SCAN predicts that Sr4Sb2O [I4mm] has an average electron effective mass of 0.24 m₀. PBEsol+DMFT gives cobalt disilicide (CoSi2) [I4/mcm] a largest persistent d-electron local moment in the paramagnet of 0.068 μ_B, a largest unscreened (instantaneous) d-shell local moment of 1.321 μ_B and a quasi-particle mass in units of the bare band mass of 1.154. In experiments on Ga2Se3 (phase not stated), the formation enthalpy is -406 kJ/mol, or -0.841 eV/atom (298 K, emf cell). PET-OMat-S (machine-learned potential) predicts that gallium(III) selenide (Ga2Se3) [P61] has an E_f of -0.6 eV per atom. MACE-MPA-0 (machine-learned potential) gives Cs2TiWN4 [I-4] a GH of 21.72 GPa, an E_VRH of 58.53 GPa, a second-order elastic constant C11 of 103.8 GPa, a second-order elastic constant C12 of 36.46 GPa, a second-order elastic constant C13 of 52.86 GPa and a second-order elastic constant C33 of 82.97 GPa. r²SCAN-L predicts that LiZrCoSi [F-43m] has a harmonic mean of the directional hole effective masses of 1.242 m₀. MACE-MPA-0 (machine-learned potential) gives ZrNi5Ag2 [I4/mmm] (remark: without LO-TO splitting) a highest phonon wavenumber at q = 0 (without LO–TO splitting) of 224 cm^-1. r²SCAN+D3(BJ) gives C18H12N2S2 [P-1] an average electron effective mass of 3.27 m₀. DFT (r2SCAN) predicts that Fe2Co7Pt3 [Cm] (-3% biaxial strain in the (001) plane) has a mean density of states in a window of roughly ±0.4 eV centred on EF of 0.792 states/eV per atom, a spin polarisation in the vicinity of the Fermi level of -65.55 % and a largest on-site spin moment of 2.961 μ_B. DFT (r2SCAN) gives MoMn2Al5 [I4/mmm] (remark: doubtful) a volume per atom of 14 Å³ per atom. PBEsol+D3 gives Ba4CaO5 [I4/m] a volume per atom of 19 Å³ per atom. DFT-PBEsol predicts that RuCo2GeSi2 [Amm2] has a total magnetic moment per atom of 0.2 μB/atom. Experiment gives UCoAs2 (P4/nmm) a volume of 17.95 Å³/atom (diffraction). DFT-PBEsol gives UCoAs2 [P4/nmm] a volume per atom of 17 Å³ per atom.